| Crystal | Space group | Functional | Remark | Result | measured |
|---|---|---|---|---|---|
| cobalt nickel indium boride CoNi2InB | P4/mmm, no. 123 | r2SCAN | - | main component Vzz of the EFG tensor at B -0.07 ×10²¹ V/m²; η of the EFG at B 0.00; size of the B NMR quadrupolar coupling CQ 0.073 MHz; highest zero-field quadrupole resonance frequency of the B nuclei 0.036 MHz | - |
| Mn (manganese) | Im-3m, no. 229 | r2SCAN | - | mean Bader atomic volume of manganese 14.9 Å3 | - |
| calcium gold arsenide Ca4Au3As | I4/mmm, no. 139 | r2SCAN | - | mean Bader atomic volume of calcium 13.8 Å3; mean Bader atomic volume of gold 32.8 Å3; mean Bader atomic volume of arsenic 34.4 Å3 | - |
| CaZrGeO5 | C2/c, no. 15 | HSE06 | - | computed smallest direct band-gap energy Eg,dir 5.67 eV; bandgap calculated with spin–orbit coupling (SOC) 5.66 eV | - |
| YRh5 | P6/mmm | r2SCAN | - | modulus of elasticity in shear 81.2 GPa; Young's modulus E 214 GPa; Poisson's ratio (μ) 0.32; volumetric mass density 10 g/cm3; B 197 GPa; universal anisotropic index 0.18 | - |
| Cu3SiS4 | I-42m, no. 121 | r2SCAN | metallic, and in good metals electrons carry most of the heat | electronic thermal conductivity from the Wiedemann–Franz law at 300 K 12 W/m·K; B/G ratio 2.65; longitudinal wave velocity 5.73 km s⁻¹; transverse sound velocity 2.87 km s⁻¹; average sound speed v_avg 3.22 km s⁻¹; Debye characteristic temperature 370 K; minimum lattice thermal conductivity κ_min 0.95 W/m·K | - |
| CaHfV2O8 | I-4m2 | r2SCAN | - | density of states effective mass for electrons 1.0 m0; 300 K effective density of conduction-band states NC 2.6e+19 cm^-3; splitting between the lowest and second-lowest conduction bands 0.63 eV; effective mass (holes) 4.7 m0; mh* (DOS) 6.9 m0; effective DOS Nv (T = 300 K) 4.6e+20 cm^-3 | - |
| C12H8AgN3O5 | P-1, no. 2 | r²SCAN+rVV10 | - | 2p-projected electron count per N site in the occupied bands 3.1; normalized first moment of the occupied N 2p projected density of states about the VBM -6.32 eV; 1s-projected electron count per H site in the occupied bands 0.6; normalized first moment of the occupied H 1s projected density of states about the VBM -6.70 eV | - |
| HfPd2Au6 intermetallic | C2/m, no. 12 | r2SCAN | - | bare intraband plasma frequency ħω_p 4.61 eV; smallest principal value of unscreened ħω_p 4.46 eV; −Re(ε)/Im(ε) at a wavelength of 633 nm 0.03; solar absorptance at zero transmittance 40 %; visible light transmittance of a 10 nm film 23 %; bandwidth of hyperbolic dispersion 0.00 eV | - |
| Sr3Ta2O8 | C2/c | r2SCAN | - | volume 15.3 Å3/atom | - |
| La2NiRh3Sn4 | P-4m2 | r2SCAN | - | plasma frequency ωp 3.95 eV; rms electron group velocity at EF 4.36 ×10⁵ m/s; figure of merit ρ0λ 14.3 ×10⁻¹⁶ Ω m²; ħω_p,min 2.38 eV; Drude plasma energy (maximum over directions) 4.53 eV; resistivity × MFP along the best axis 10.9 ×10⁻¹⁶ Ω m² | - |
| layered α-lithium aluminum oxide | - | r2SCAN | - | size of the Al NMR quadrupolar coupling CQ 2.12 MHz; highest zero-field quadrupole resonance frequency of the Al nuclei 0.636 MHz; main component Vzz of the EFG tensor at O -1.29 ×10²¹ V/m²; η of the EFG at O 0.00; size of the O NMR quadrupolar coupling CQ 0.800 MHz; highest zero-field quadrupole resonance frequency of the O nuclei 0.240 MHz | LiAlO2 (P41212): quadrupole coupling = 3.33 MHz (for Al, for ²⁷Al, by nuclear magnetic resonance, on a single crystal) |